DFT (PBEsol) gives FeMnPd₆ in Fm3̄m a mean atomic volume of 14 Å3/atom.

r2SCAN meta-GGA predicts that BiS₂Tl in P6̄m2 has a mean atomic volume of 31 Å3/atom. Experiment gives BiS2Tl (R-3m) a volume of 26.59 Å³/atom (295 K, diffraction).

RPBE gives GaAl2PAs2 in P3m1 a mean atomic volume of 24 Å3/atom.

PET-OMat-S (machine-learned potential) gives Si₄TaTi₂V in Pmmm a mean atomic volume of 15 Å3/atom.

DFT (PBE) gives AgCrS₂ in R3m (uniaxial [0001] strain of -1%) a mean atomic volume of 18 Å3/atom. Measurements on unstrained AgCrS2 (R3m) find a volume of 18.11 Å³/atom (diffraction).

PET-OMAD-S+D3(BJ) (machine-learned potential) predicts that ordered W₀.₂₅Mo₀.₇₅S₀.₇₅Se₁.₂₅ in P3m1 ((0001) in-plane biaxial strain of +0.8%) has a mean atomic volume of 18 Å3/atom.

DFT (PBEsol) gives LiNbO₄Zn in P4₁22 (uniaxial [001] strain of +1.6%) a mean atomic volume of 11 Å3/atom. In the lab, unstrained LiNbO4Zn (P4122) shows a volume of 11.07 Å³/atom (293 K, diffraction).

PET-MAD-S 1.6 (machine-learned potential) predicts that SiSn in Pmma (-2.4% biaxial strain in the (100) plane) has a mean atomic volume of 26 Å3/atom.

DFT (PBEsol) predicts that B₄Co₂FeNi in Pm (uniaxial [010] strain of +2%) has a mean atomic volume of 8 Å3/atom.

DFT (PBEsol) gives HfWN2 in P-6m2 (-3% uniaxial strain along [1-100]) a mean atomic volume of 11 Å3/atom.

PET-OMAD-S (machine-learned potential) gives Cd₆SSeTe₄ in P3 (uniaxial [11̄00] strain of -2.4%) a mean atomic volume of 31 Å3/atom.

PET-OMAD-S+D3(BJ) (machine-learned potential) predicts that Br₄GaNa in Cmcm has a mean atomic volume of 30 Å3/atom.